Simulation summary

zhangpeishanite (BaClF) / RPBE / longitudinal velocity of sound: 3.56 km s⁻¹ / shear sound velocity: 1.88 km s⁻¹ / θD: 212 K
EuIr2Si2 (I4/mmm, No. 139) / DFT (r2SCAN) / longitudinal velocity of sound: 4.98 km s⁻¹ / shear sound velocity: 3.03 km s⁻¹ / θD: 385 K [expt.: Debye temperature = 270 K (single crystal, calorimetric, low-temperature specific heat)]
L10 PtHg / vdW-DF-cx / longitudinal velocity of sound: 3.47 km s⁻¹ / shear sound velocity: 1.47 km s⁻¹ / θD: 190 K [expt.: PtHg (tetragonal, P4/mmm): Debye temperature = 206 K (199Hg Mössbauer recoil-free fraction)]
β′-CuZn / rev-vdW-DF2 / longitudinal velocity of sound: 4.41 km s⁻¹ / shear sound velocity: 1.94 km s⁻¹ / θD: 244 K [expt.: Debye temperature = 299 K]
RuIn3 (P4_2/mnm, No. 136) / optB86b-vdW / longitudinal velocity of sound: 4.38 km s⁻¹ / shear sound velocity: 2.48 km s⁻¹ / θD: 289 K [expt.: Debye temperature = 258 K (single crystal, calorimetric, specific heat)]
Ba (Im-3m, No. 229) / DFT (PBE) / longitudinal velocity of sound: 2.13 km s⁻¹ / shear sound velocity: 1.25 km s⁻¹ / θD: 98.6 K [expt.: longitudinal speed of sound = 2080 m/s (bcc, 293 K), transverse speed of sound = 1160 m/s, or 1.16 km/s (W type (bcc)), Debye temperature = 110 K (low temperature)]
YNi2B2C (I4/mmm, No. 139) / optB86b-vdW / longitudinal velocity of sound: 6.88 km s⁻¹ / shear sound velocity: 3.51 km s⁻¹ / θD: 525 K [expt.: Debye temperature = 490 K (calorimetric, specific heat)]
galena (PbS) (Fm-3m) / DFT (r2SCAN) / longitudinal velocity of sound: 3.68 km s⁻¹ [expt.: longitudinal speed of sound = 3460 m/s, or 3.46 km/s (NaCl type)]
YNiC2 (Amm2, No. 38) / MS2 / longitudinal velocity of sound: 7.21 km s⁻¹ / shear sound velocity: 4.22 km s⁻¹ / θD: 603 K [expt.: YNiC2 (Cm): Debye temperature = 582 K (calorimetric, relaxation calorimetry)]
rutile-type NiF2 / vdW-DF2 / longitudinal velocity of sound: 5.90 km s⁻¹ / shear sound velocity: 2.92 km s⁻¹ / θD: 417 K [expt.: longitudinal speed of sound = 6.147 km/s (rutile, 300 K, isotropic Hill average from single-crystal elastic constants, ultrasonic pulse), transverse speed of sound = 3.088 km/s (rutile, 300 K, isotropic Hill average from single-crystal elastic constants, ultrasonic pulse), Debye temperature = 459 K (single crystal, from elastic constants)]
hcp Tc / rev-vdW-DF2 / longitudinal velocity of sound: 6.63 km s⁻¹ / shear sound velocity: 3.54 km s⁻¹ / θD: 485 K [expt.: longitudinal speed of sound = 6220 m/s (hcp, polycrystal, 298 K), transverse speed of sound = 3270 m/s, or 3.27 km/s (hcp, polycrystal, 298 K), Debye temperature = 422 K (hexagonal)]
211 MAX phase Nb2AlC / AM05 / longitudinal velocity of sound: 7.34 km s⁻¹ / shear sound velocity: 4.35 km s⁻¹ / θD: 590 K [expt.: longitudinal speed of sound = 7.12 km/s (by ultrasonic pulse echo, on a polycrystal), transverse speed of sound = 4306 m/s (211 MAX phase), Debye temperature = 577 K (polycrystal, from elastic constants, ultrasonic speeds of sound)]